First-principles data

According to GGA-PBEsol, wurtzite GaAs in P63mc (+5.4% shear strain between [0001] and [1-100]) has a computed minimum direct band gap of 0.309 eV. Experiment gives unstrained GaAs (sphalerite, F-43m) a band gap of 1.43 eV (at Γ).

According to HSE, Ba3Bi2P4 in C2/c has a computed VBM–CBM gap of 0.99 eV.

According to rMS-RPBEl, ZrWCoSi2 in I-4m2 (+3% biaxial strain in the (001) plane, other dimensions held) has a total magnetic moment per atom of 0.37 Bohr magnetons per atom.

At the PET-OMAD-S (machine-learned potential) level, LuCuSSe in C2/m shows a polycrystalline shear modulus in the Voigt-Reuss-Hill approximation of 27.25 GPa, an E_VRH of 70.82 GPa, a Poisson's ratio νH in the Hill approximation of 0.299, an isotropic aggregate VP of 3.645 km s⁻¹, a polycrystalline transverse sound velocity of 1.951 km s⁻¹ and a Debye temperature (elastic) of 237.9 K.

According to DFT-LDA, MoAu5 in P2/m has a density of states within about 0.4 eV of the Fermi energy of 0.955 states/eV per atom and a largest single-site spin moment (m_max) of 0.584 Bohr magnetons.

At the rev-vdW-DF2 level, TiOI2 in R3m shows a formation energy per atom of -1.59 eV atom⁻¹.

According to r²SCAN, 27H-SiC (+1% uniaxial strain along [11-20]) has an energy relative to the unstrained structure of 1.572 meV per atom and a σ (uniaxial, tension positive) of 4.847 GPa.

At the OFR2 level, RhNi2Cu2Al5 in P4mm (+0.5% biaxial strain in the (001) plane) shows a computed VBM–CBM gap of 0.00 eV.

According to HSE12s, alpha-PbO2-type SnO2 has a computed minimum direct band gap of 3.504 eV and a median optical excitation energy of 11.35 eV. When SnO2 (Pbcn) is measured, the band gap is 3.74 eV (film, optical transmission).

According to MS1, Nb3Si2 in P4/mbm (+1.6% biaxial strain in the (100) plane, other dimensions held) has a density of states within about 0.2 eV of the Fermi energy of 0.640 states/eV per atom.

According to r²SCAN, Cd3MgS2Se2 in Cmmm has a formation energy per atom of -0.87 eV atom⁻¹.

According to SevenNet-0+D3(BJ) (machine-learned potential), Sr3Al3Ge2TaO14 in P321 has an elastic stiffness c44 of 54.04 GPa, a Poisson's ratio νH in the Hill approximation of 0.296, an isotropic aggregate VP of 5.688 km s⁻¹, a polycrystalline transverse sound velocity of 3.064 km s⁻¹ and a Debye temperature (elastic) of 430.0 K.

At the DFT-LDA level, Ag2NiGeSe4 in I-4 (spins alternating (001) planes) shows a density of states within about 0.4 eV of the Fermi energy of 0.627 states/eV per atom and a largest single-site spin moment (m_max) of 0.000 Bohr magnetons.

According to TASK, Mo3Al4 in I4/mmm has a density of states within about 0.2 eV of the Fermi energy of 0.598 states/eV per atom.

At the HSE level, Mn2O3 in R-3 (-3% biaxial strain in the (0001) plane) shows a largest single-site spin moment (m_max) of 4.671 Bohr magnetons. In the lab, unstrained Mn2O3 (Pbca) shows an ordered moment of 3.3 μB (for Mn, 2 K, neutron powder diffraction).

According to GGA-PBEsol, CdHg4Te5 in I-4 has an elastic stiffness c44 of 20.60 GPa, a Poisson's ratio νH in the Hill approximation of 0.348, an isotropic aggregate VP of 2.853 km s⁻¹, a polycrystalline transverse sound velocity of 1.377 km s⁻¹ and a Debye temperature (elastic) of 141.5 K.